When NiB4 (R-3m) (+1.6% biaxial strain in the (0001) plane) is calculated with OFR2, the volume is 7.5 Å³/atom. We ran r²SCAN on scheelite-type PbWO4 (I41/a) and found that its volume is 15.1 Å³/atom. Measurements on PbWO4 (I41/a) find a volume of 14.91 Å³/atom (diffraction). When LuSbO4 (P2/c) is calculated with GGA-PBEsol, the mass per unit volume is 8.101 g cm⁻³, the ⟨dNN⟩ is 2.009 Å, the cell length a is 5.057 Å, the cell length b is 5.569 Å, the c-axis lattice parameter is 5.278 Å and the cell angle beta (conventional cell) is 95.84 deg. We ran HSE12 on Ni5GaP (P4/mmm) (+0.8% biaxial strain in the (100) plane) and found that its electronic DOS in a window of about ±0.2 eV centered on the Fermi energy is 0.086 states/eV per atom, its E_strain is 1.412 meV per atom and its average in-plane stress (σxx + σyy)/2 (tensile > 0) is 2.342 GPa. We ran LDA on CdSnAs2 (cadmium tin diarsenide) (Pmn21, orthorhombic) (remark: doubtful: it includes the strain energy of another functional's geometry) and found that its energy difference ΔE with respect to the I-42d ordered configuration is 44.22 meV per atom. We ran GGA-PBEsol on LaPtAuAl2 (P4/nmm, tetragonal) and found that its volume is 19.7 Å³/atom. We ran PBEsol+DMFT on HfV2C2 (R-3m, rhombohedral) and found that its largest local d moment surviving at long times in the paramagnet is 0.115 Bohr magnetons, its highest instantaneous on-site magnetic moment of the d electrons is 1.754 Bohr magnetons and its mass enhancement factor is 1.196. We ran TPSS on BePb3Te3S (R3m, rhombohedral) (remark: doubtful: it includes the strain energy of another functional's geometry) and found that its formation enthalpy is -0.27 eV per atom.